Calculated properties

| Formula | Space group | Case | Functional | Remark | Result | measured |
|---|---|---|---|---|---|---|
| ordered HfRhAs0.5P0.5 | No. 115 | - | GGA-PBEsol | doubtful | mean high-frequency relative permittivity 16.90; orientationally averaged refractive index in the long-wavelength limit 4.111 | - |
| NaO6Pb2Sc | No. 146 | - | SG4 | doubtful | mean high-frequency relative permittivity 6.253; orientationally averaged refractive index in the long-wavelength limit 2.501 | - |
| Cd5Te6Zn | No. 157 | - | r²SCAN | doubtful | mean high-frequency relative permittivity 7.395; orientationally averaged refractive index in the long-wavelength limit 2.719 | - |
| ordered Cs0.5Rb0.5SiH2 | No. 1 | - | r²SCAN | - | mean high-frequency relative permittivity 3.276; orientationally averaged refractive index in the long-wavelength limit 1.810 | - |
| CdPb2S2Se | No. 15 | - | GGA-PBEsol | doubtful: it relaxed to a cell whose proportions differ from the given one's by over 8% | mean high-frequency relative permittivity 15.77; orientationally averaged refractive index in the long-wavelength limit 3.971 | - |
| AsBiCaMgSr | No. 36 | - | GGA-PBEsol | doubtful | mean high-frequency relative permittivity 11.09; orientationally averaged refractive index in the long-wavelength limit 3.330 | - |
| CdZn3S4 | R3m | at 1.5 GPa | r2SCAN+D3(BJ)-ATM | - | mean high-frequency relative permittivity 5.458; orientationally averaged refractive index in the long-wavelength limit 2.336; birefringence n∥ − n⊥ relative to the optic axis 0.044 | - |
| beta-Cl3NY2 | - | - | GGA-PBEsol | - | mean high-frequency relative permittivity 4.062; orientationally averaged refractive index in the long-wavelength limit 2.015 | - |
| CaTlO6I | P312 | on the lattice of BaTlO6I | LDA | doubtful | mean high-frequency relative permittivity 3.850; orientationally averaged refractive index in the long-wavelength limit 1.962 | - |
| InBiTa2O8 | P-1 | - | N12 | - | mean high-frequency relative permittivity 5.559; orientationally averaged refractive index in the long-wavelength limit 2.358 | - |
| ordered Na0.5Li0.5NbO3 | No. 146 | - | GGA-PBEsol | - | mean high-frequency relative permittivity 4.234; orientationally averaged refractive index in the long-wavelength limit 2.058; birefringence n∥ − n⊥ relative to the optic axis -0.421 | - |
| Ba2S2Se | No. 12 | - | r²SCAN | - | mean high-frequency relative permittivity 5.570; orientationally averaged refractive index in the long-wavelength limit 2.360 | - |
| AgCuS6Sc2Sn2 | No. 8 | +2% uniaxial strain along [100], other dimensions held | GGA-PBEsol | doubtful | mean high-frequency relative permittivity 11.91; orientationally averaged refractive index in the long-wavelength limit 3.451 | - |
| AsI5Rb2 | No. 107 | - | PBEsol+D3(BJ) | - | mean high-frequency relative permittivity 4.288; orientationally averaged refractive index in the long-wavelength limit 2.071; birefringence n∥ − n⊥ relative to the optic axis -0.277 | - |
| AgInMg2Se4 | No. 121 | at 4 GPa | GGA-PBEsol | doubtful | mean high-frequency relative permittivity 6.646; orientationally averaged refractive index in the long-wavelength limit 2.578 | - |
| Cs2O3Pb2 | No. 166 | - | LDA | doubtful | mean high-frequency relative permittivity 5.122; orientationally averaged refractive index in the long-wavelength limit 2.263 | - |
| BaCd2Pb3S6 | C2/m | - | GGA-PBEsol | doubtful | mean high-frequency relative permittivity 10.96; orientationally averaged refractive index in the long-wavelength limit 3.310 | - |
| Na2PRbS4 | No. 121 | - | LDA | - | mean high-frequency relative permittivity 3.702; orientationally averaged refractive index in the long-wavelength limit 1.924; birefringence n∥ − n⊥ relative to the optic axis 0.013 | - |
| Cs3O2S2Ta | No. 44 | - | EV93 | - | mean high-frequency relative permittivity 2.816; orientationally averaged refractive index in the long-wavelength limit 1.678 | - |
| Cs5CuO2Te | No. 123 | at 1.5 GPa | r2SCAN+D3(BJ)-ATM | doubtful | mean high-frequency relative permittivity 3.642; orientationally averaged refractive index in the long-wavelength limit 1.909 | - |
| AuRbSe2 | No. 127 | - | GGA-PBEsol | - | mean high-frequency relative permittivity 7.664; orientationally averaged refractive index in the long-wavelength limit 2.768 | - |
| NaLuPoTe | R3m | 1 + 1 superlattice | GGA-PBEsol | - | mean high-frequency relative permittivity 8.671; orientationally averaged refractive index in the long-wavelength limit 2.945 | - |
| MgCd2AsClI2 | Pm | on the lattice of MgZn2AsClI2 | GGA-PBEsol | doubtful | mean high-frequency relative permittivity 5.857; orientationally averaged refractive index in the long-wavelength limit 2.420 | - |
| Na2LaBiTe2S2 | P2/m | - | GGA-PBEsol | - | mean high-frequency relative permittivity 8.249; orientationally averaged refractive index in the long-wavelength limit 2.872 | - |
| CuI5NaRb3 | No. 44 | - | GGA-PBEsol | - | mean high-frequency relative permittivity 3.804; orientationally averaged refractive index in the long-wavelength limit 1.950 | - |
| Sr3NF3 | Pm-3m | - | GGA-PBEsol | doubtful | mean high-frequency relative permittivity 3.701; orientationally averaged refractive index in the long-wavelength limit 1.924 | - |
| InO2PS2 | No. 1 | - | EV93 | - | mean high-frequency relative permittivity 3.518; orientationally averaged refractive index in the long-wavelength limit 1.876 | - |
| zinc monoselenide | No. 156 | +2% biaxial strain in the (0001) plane | GGA-PBEsol | doubtful | mean high-frequency relative permittivity 7.427; orientationally averaged refractive index in the long-wavelength limit 2.725 | unstrained ZnSe (F-43m): electronic permittivity = 5.9, refractive index = 2.4 (mean value) |
| Zn2SSe | C2 | - | r²SCAN | - | mean high-frequency relative permittivity 5.908; orientationally averaged refractive index in the long-wavelength limit 2.431 | - |
| BaKP | No. 216 | - | r²SCAN | - | mean high-frequency relative permittivity 5.424; orientationally averaged refractive index in the long-wavelength limit 2.329; birefringence n∥ − n⊥ relative to the optic axis 0.000 | - |
| NaAlAsH | P63mc | - | HLE16 | - | mean high-frequency relative permittivity 5.202; orientationally averaged refractive index in the long-wavelength limit 2.281; birefringence n∥ − n⊥ relative to the optic axis -0.523 | - |
| ordered Cd0.4Zn0.6Te | No. 119 | - | GGA-PBEsol | doubtful | mean high-frequency relative permittivity 9.113; orientationally averaged refractive index in the long-wavelength limit 3.019 | - |